First-principles data

| compound | space group | system | measured | theory | result |
|---|---|---|---|---|---|
| monoclinic CoTeBr | C2/m | 2D sheet, 3 layers thick | - | DFT-HSE06 | theoretical direct gap E_g,dir 1.783 eV |
| NaO | Immm | (010) surface, 4.8 Å film | - | HISS | theoretical direct gap E_g,dir 3.833 eV |
| (10-10) β-SrCN2 surface | - | d_slab = 3.4 Å | - | HISS | theoretical direct gap E_g,dir 2.649 eV |
| calcium magnesium antimonide CaMgSb2 | - | slab cut parallel to the (100) plane, ~9 Å thick ({100} of the parent tetragonal lattice), outermost Mg replaced by Zn | - | DFT-PBEsol | theoretical direct gap E_g,dir 0.248 eV |
| (100) tetragonal ordered In0.6Ga0.4P surface | I-4m2 | d_slab = 6.0 Å | - | sX-LDA | theoretical direct gap E_g,dir 1.150 eV |
| (100) orthorhombic In3Ga2AsSb4 surface | Imm2 | d_slab = 8.9 Å | - | DFT-HSE06 | theoretical direct gap E_g,dir 1.084 eV |
| rhombohedral MoSSe | R3m | - | - | HSE06+D3 | theoretical direct gap E_g,dir 2.161 eV; m_h* (harmonic average over directions) 0.865 m_0 |
| (010) monoclinic lanthanum zinc titanium oxide La2ZnTiO6 surface | P21/c | d_slab = 8.4 Å | bulk La2ZnTiO6 (P21/c): band gap = 3.9 eV (powder, diffuse reflectance) | HSE12s | theoretical direct gap E_g,dir 4.998 eV |